{"formula": "CuSeO3", "sg": "P-1", "xc": "LDA+U", "remark": "not the ground state", "theoretical electronic band gap [eV]": 1.05, "expt.": "CuSeO3 (phase not stated): band gap 3.9 eV"}
{"formula": "LuGaF6", "sg": "R-3", "xc": "DD-RSH-CAM", "theoretical electronic band gap [eV]": 13.70}
{"formula": "β-TeO3", "case": "(11-20) biaxial strain, ε = -4.5%", "xc": "evGW0@PBEsol", "theoretical electronic band gap [eV]": 3.94, "expt.": "unstrained TeO3 (VF3-type rhombohedral (phase I, beta-TeO3), R-3c): band gap 3.25 eV (powder)"}
{"formula": "Si5C3", "sg": "R3m", "case": "+2% uniaxial strain along [0001], other dimensions held", "xc": "r2SCAN", "theoretical electronic band gap [eV]": 0.00}